r2SCAN run on trigonal C4 Mo2 Si1 Zr1 (P3m1), -0.5% isotropic strain within the (101̄0) plane finished: V/N = 12.8 Å³ per atom
vdW-DF-cx run on CS14 (R-3m), at 6 GPa finished: V/N = 19.4 Å³ per atom; vs expt.: CS14 (R-3m) at ambient pressure: volume = 25.30 Å³/atom (diffraction)
MS1 run on tetragonal potassium nitride KN₃ (P4/mmm) finished: V/N = 17.9 Å³ per atom; vs expt.: KN3 (I4/mcm): volume = 16.62 Å³/atom (diffraction)
r2SCAN run on rhombohedral Hg2 S1 Te3 Zn2 (R3m) finished: V/N = 29.5 Å³ per atom
SCAN+rVV10 run on tetragonal As4 Ga3 In2 Sb1 (I4̄m2) finished: V/N = 25.8 Å³ per atom
r²SCAN+rVV10 run on orthorhombic hafnium zirconium titanium oxide Hf₂ZrTiO₈ (Cmm2), -2.4% isotropic strain within the (001) plane finished: V/N = 11.6 Å³ per atom
r²SCAN+rVV10 run on trigonal nickel indium antimonide Ni₉InSb₂ (P3̄m1) finished: V/N = 12.4 Å³ per atom
r2SCAN run on trigonal Ta-W-Mo compound TaW₄Mo (P3̄m1) finished: V/N = 16.1 Å³ per atom
AM05 run on hexagonal F1 Lu1 Se1 (P6₃/mmc) finished: V/N = 17.2 Å³ per atom
PBEsol run on orthorhombic titanium vanadium silicide Ti₂VSi₃ (Amm2), +0.8% isotropic strain within the (100) plane finished: V/N = 13.7 Å³ per atom
PBEsol run on rhombohedral Co-Ni-Sn compound Co₂NiSn₂ (R3m) finished: V/N = 14.1 Å³ per atom
PBEsol0 run on rhombohedral Mg1 S1 Se4 Zn4 (R3m) finished: V/N = 22.3 Å³ per atom
MS-PBEl run on tetragonal lanthanum niobium oxide LaNbO₄ (I4₁/amd) finished: V/N = 16.7 Å³ per atom; vs expt.: LaNbO4 (C2/c): volume = 13.95 Å³/atom (diffraction)
PBEsol run on Sc3NiIn2 (P4/mmm) finished: V/N = 19.5 Å³ per atom
optB88-vdW run on tetragonal sodium indium gallium sulfide Na₂InGaS₄ (I4̄) finished: V/N = 25.1 Å³ per atom
r²SCAN+SOC run on K2SrIn (P4/mmm) finished: V/N = 50.9 Å³ per atom